Simulation summary

Sc₂O₃ (space group No. 194) (in the unit cell of In₂O₃) was studied in HSE06 hybrid DFT (remark: without LO-TO splitting), where its top optical phonon equals 606 cm-1. In experiments on unstrained Sc2O3 (Ia-3), the highest zone-centre phonon is 669 cm⁻¹ (powder, Raman).